Computed values

Calculations on ZnHgMgS3 (P3m1, trigonal) with MACE-MPA-0 (machine-learned potential) yield a polycrystalline shear modulus in the Voigt-Reuss-Hill approximation of 20.20 GPa, a Young's modulus (Voigt–Reuss–Hill average) of 54.13 GPa, a C11 of 86.67 GPa, a C12 of 40.19 GPa, a C13 of 38.46 GPa and a C33 of 100.6 GPa.
With PBE, we obtain for Mo3WN4 (P3m1, trigonal) (ordering with P3m1 symmetry, 12% of pairs unlike) an electronic DOS in a window of about ±0.4 eV centered on the Fermi energy of 0.382 states/eV per atom.
With PBE+D3(BJ), we obtain for SnZrSe4 (P-3m1, trigonal) (biaxially strained by +1.2% in the (0001) plane) (remark: doubtful: the gap is so narrow that the bands may be inverted) a mh* (harmonic average over directions) of 0.426 m0.
Calculations on H4PF (P6_3mc, hexagonal) with LDA (remark: doubtful) yield a mh* (harmonic average over directions) of 6.022 m0.
Calculations on Ge2CO2 (I-4m2, tetragonal) with PET-MAD-S 1.6+D3(BJ) (machine-learned potential) yield an average volume per atom of 12 Å³ per atom.
Calculations on BaSrZr2O6 (Amm2) with PBE yield a ΔEf of -3.3 eV per atom.
With LDA, we obtain for Al2Pt3Co3 (Fmmm, orthorhombic) (AFM stacking of FM (001) layers) (remark: doubtful: it includes the strain energy of another functional's geometry) an E − E(FM start) of 13.38 meV per Co atom.
Calculations on wurtzite boron monoarsenide ((0001) biaxial strain, ε∥ = +2.4%, ε⊥ = 0) with GW (G0W0@PBE) yield a theoretical VBM–CBM gap of 1.6 eV. Experiment gives unstrained BAs (cubic (zinc blende), F-43m) a band gap of 1.82 eV (single crystal, 300 K, UV-visible absorption).
With MACE-MPA-0 (machine-learned potential), we obtain for FeSi (P63/mmc) (started as wurtzite) an average volume per atom of 15 Å³ per atom.
With rev-vdW-DF2, we obtain for MoWTe4 (P-6m2, hexagonal) an average volume per atom of 26 Å³ per atom.
With LDA, we obtain for CuNi2Mn (Cmmm, orthorhombic) (uniaxially strained by +1% along [100], zero transverse strain) a theoretical VBM–CBM gap of 0.0 eV.
Calculations on Nb3TaP4 (Cmmm, orthorhombic) with PET-MAD-S 1.6 (machine-learned potential) (remark: doubtful: it relaxed to a cell whose proportions differ from the given one's by over 8%) yield a ΔEf of -0.6 eV per atom.
With MACE-MPA-0 (machine-learned potential), we obtain for AlScLa2O6 (I4/m, tetragonal) an average volume per atom of 12 Å³ per atom.
Calculations on SnTl2GeCl6 (Pm, monoclinic) with r2SCAN yield an average volume per atom of 30 Å³ per atom.
With PBE, we obtain for Ni4GeSi3 (R3) (-1.2% uniaxial strain along [1-100]) an average volume per atom of 12 Å³ per atom.
Calculations on NbTiC2 (P4/mmm, tetragonal) with SevenNet-0 (machine-learned potential) yield an average volume per atom of 11 Å³ per atom.
Calculations on Fe6ScGe6 (P6/mmm, hexagonal) (AFM stacking of FM (0001) layers) with PBE yield a magnetic moment of 0.0 Bohr magnetons per atom.
With MACE-MPA-0 (machine-learned potential), we obtain for silver chromium dioxide (C2/m, monoclinic) (biaxially strained by -3% in the (100) plane) (remark: doubtful) a strain energy Es of 18.90 meV atom⁻¹ and an average in-plane stress (tensile positive) of -7.758 GPa.
With LDA, we obtain for PbZrO3 (Amm2) (+1% biaxial strain in the (001) plane) a theoretical VBM–CBM gap of 2.5 eV.
Calculations on ReVS2Te2 (P-6m2, hexagonal) with PBE+D3(BJ) yield a lattice parameter a of 3.257 Å, a c-axis lattice parameter of 12.24 Å, a theoretical density of 8.220 g/cm^3, a mean NN distance of 2.535 Å, a minimum first-shell distance around Te of 2.703 Å and a maximum first-shell Te–neighbour separation r_max of 2.703 Å.
With SevenNet-0+D3(BJ) (machine-learned potential), we obtain for ZnMgAs2O7 (C2/m, monoclinic) (ordering with C2 symmetry, 67% of pairs unlike) (remark: doubtful: the cells may differ in a second way, such as a distortion that only some of them made, so their differences needn't come from the stated change) an energy relative to the C2 ordering with 100% unlike pairs of 0.684 meV atom⁻¹.
With PBEsol, we obtain for MoWN2 (P6_3/mmc, hexagonal) a lattice parameter a of 2.832 Å, a c-axis lattice parameter of 11.43 Å, a theoretical density of 12.88 g/cm^3, a mean NN distance of 2.160 Å, a minimum first-shell distance around W of 2.194 Å and a maximum first-shell W–neighbour separation r_max of 2.194 Å.
Calculations on W3MoSe5Te3 (Pm) (+5.4% shear strain between [010] and [001]) with GLLB-SC yield a theoretical Eg^dir of 1.062 eV.
Calculations on silver plumbite (C2/c, monoclinic) with HSE03 yield a theoretical VBM–CBM gap of 2.0 eV.